Q: What does vdW-DF-cx give for ordered In₀.₅Al₀.₅P (R3m, rhombohedral) (-2% biaxial strain in the (0001) plane)?
A: The orientationally averaged effective hole mass (harmonic average) is 0.299 m₀.

Task: estimate the PBE result for cesium niobium oxide (CsNbO₃) (Amm2, orthorhombic).
Answer: average electron effective mass 1.03 m₀

Q: What does GFN1-xTB (tight binding) give for 4H-SiC (at 15 GPa)?
A: The volume is 10.6 Å³/atom.
When SiC (51-layer polytype, R3m) at ambient pressure is measured, the volume is 10.34 Å³/atom (diffraction).

Task: estimate the PBE result for ordered Sn₀.₃₇₅Ge₀.₆₂₅ (P3m1, trigonal) (-0.5% biaxial strain in the (0001) plane).
Answer: energy relative to the unstrained structure 0.493 meV atom⁻¹ and mean in-plane normal stress in the tension-positive convention -0.582 GPa

Q: What does PBEsol give for NbAg₃S₂Te₂ (Cmm2, orthorhombic)?
A: The mass per unit volume is 5.836 g/cm³, the mean nearest-neighbour distance is 2.452 Å, the lattice parameter a is 8.286 Å, the unit cell dimension b is 8.526 Å, the cell length c is 5.927 Å and the average distance from the Ag site to its 2 nearest neighbors is 2.489 Å.

Task: estimate the PBEsol result for barium calcium titanium oxide (BaCaTiO₄) (I4mm, tetragonal).
Answer: orientationally averaged effective hole mass (harmonic average) 1.329 m₀

Task: estimate the r2SCAN result for RbCsCuBr4 (I-4m2).
Answer: magnetic moment 0.14 μ_B/atom

Q: What does SevenNet-0 (machine-learned potential) give for calcium nickel oxide (CaNi₄O₈) (R3̄m, rhombohedral)?
A: The volume is 12.3 Å³/atom.

Task: estimate the PW91 result for a freestanding sheet of AsSbSeTe₂ (remark: doubtful).
Answer: EA 5.01 eV

Q: What does MACE-MPA-0 (machine-learned potential) give for layered NbLiO₂?
A: The volume is 10.2 Å³/atom.
As measured, it has a volume of 9.66 Å³/atom (diffraction).

Q: What does PBE give for LuScN2 (P4/mmm)?
A: The volume is 12.4 Å³/atom.

Task: estimate the rev-vdW-DF2 result for palladium chloride (PdCl₂) (C2/m, monoclinic) (on the lattice of CuCl2) (remark: without LO-TO splitting).
Answer: highest Γ-point phonon frequency 331 cm^-1

Task: estimate the PBEsol result for ThSbTe (P4/nmm, tetragonal) (+1.5% biaxial strain in the (001) plane, other dimensions held).
Answer: N(E) within ~0.2 eV of E_F 0.478 states/eV per atom, energy relative to the unstrained structure 7.349 meV atom⁻¹ and mean in-plane normal stress in the tension-positive convention 2.581 GPa

Task: estimate the SevenNet-0 (machine-learned potential) result for cubic perovskite KMgF3 (Pm-3m).
Answer: longitudinal wave velocity of the polycrystalline aggregate 6.494 km/s, polycrystalline transverse sound velocity 3.796 km/s and θ_D from the mean sound velocity 528.5 K
Experimentally, it has a longitudinal speed of sound of 6.683 km/s (perovskite, single crystal, 298 K, Hill average of single-crystal constants, ultrasonic pulse), a transverse speed of sound of 3.87 km/s (perovskite structure, polycrystal) and a Debye temperature of 557 K (perovskite, single crystal, 298 K, from elastic constants, from Hill average velocities, ultrasonic pulse).

Task: estimate the PBE+D3(BJ) result for InB3N3As (Pmm2) (at 2 GPa).
Answer: volume 16.4 Å³/atom

Task: estimate the r²SCAN+D3(BJ) result for ordered MoS₁.₅Se₀.₅ (P2₁/m, monoclinic) (-2.4% biaxial strain in the (001) plane).
Answer: energy relative to the unstrained structure 19.57 meV atom⁻¹ and mean in-plane normal stress in the tension-positive convention -7.106 GPa

Task: estimate the PET-MAD-S 1.6 (machine-learned potential) result for the Pd-Ag-Sn compound Pd₃Ag₃Sn₂ (Pmm2, orthorhombic) (-1.6% biaxial strain in the (100) plane).
Answer: energy relative to the unstrained structure 4.537 meV atom⁻¹ and mean in-plane normal stress in the tension-positive convention -2.674 GPa

Q: What does HSE06@PBE give for indium aluminum phosphide (In₂AlP₃) (P3m1, trigonal)?
A: The theoretical E_gap is 1.87 eV.

Task: estimate the PBEsol result for Ru3AuAlB7 (Pm).
Answer: volume 10.1 Å³/atom

Q: What does HSE06@PBE give for gallium aluminum oxide (GaAlO₃) (R3c, rhombohedral)?
A: The theoretical direct gap E_g,dir is 5.786 eV.
In the lab, GaAlO3 (alloy, R-3c) shows a band gap of 6.45 eV (film, XPS energy-loss onset).

Task: estimate the PBE result for zinc blende AlAs.
Answer: static ε_r 11.6
Measurements on it find a static permittivity of 10.1 (zincblende, 298 K).

Q: What does PBE give for B2 FeCo (Pm3̄m, cubic) (at 3 GPa)?
A: The magnetic moment is 2.29 μ_B/atom.
When FeCo (Pm-3m) at ambient pressure is measured, the saturation moment per atom is 2.4 μB (nearly complete atomic order).

Q: What does CHGNet 0.3.0 (machine-learned potential) give for barium lanthanum silver sulfide (Ba₂LaAg₅S₆) (C2/m, monoclinic) (-2.4% biaxial strain in the (001) plane)?
A: The energy relative to the unstrained structure is 4.572 meV atom⁻¹ and the mean in-plane normal stress in the tension-positive convention is -1.276 GPa.

Task: estimate the LDA result for a freestanding sheet of HgGeSe₃.
Answer: theoretical E_gap 0.00 eV

Task: estimate the PBE+D3(BJ) result for Sb₂Se₂Te (R3̄m, rhombohedral) (+3% biaxial strain in the (0001) plane) (remark: without LO-TO splitting).
Answer: highest Γ-point phonon frequency 180 cm^-1

Task: estimate the PBE result for C₅Si₃ (P3m1, trigonal) (at 2 GPa).
Answer: lattice parameter a 2.651 Å, cell length c 12.01 Å, mass per unit volume 3.279 g/cm³ and mean nearest-neighbour distance 1.740 Å

Q: What does LDA give for beta-GaSe?
A: The volume is 23.6 Å³/atom.
As measured, GaSe (P63/mmc) has a volume of 24.13 Å³/atom (diffraction).

Q: What does PET-OMat-S (machine-learned potential) give for CuGaO2 (Pna21) (-0.5% biaxial strain in the (100) plane)?
A: The energy relative to the unstrained structure is 0.332 meV atom⁻¹ and the mean in-plane normal stress in the tension-positive convention is -0.825 GPa.

Task: estimate the PBE result for gallium aluminum arsenide (Ga₂Al₅As₇) (C2, monoclinic) (+3% biaxial strain in the (100) plane).
Answer: orientationally averaged effective hole mass (harmonic average) 0.165 m₀

Q: What does EAM (force field) give for ordered W₀.₂₅Mo₀.₇₅ (Cmmm, orthorhombic) (-4.5% uniaxial strain along [010]) (remark: without LO-TO splitting)?
A: The highest Γ-point phonon frequency is 271 cm^-1.

Q: What does PBE+D3(BJ) give for rock salt NaH?
A: The average electron effective mass is 0.47 m₀.

Q: What does HSE06 give for Ta2O5 (Pmmn)?
A: The theoretical E_gap is 3.76 eV.
In experiments on Ta2O5 (phase not stated), the band gap is 4.2 eV (300 K).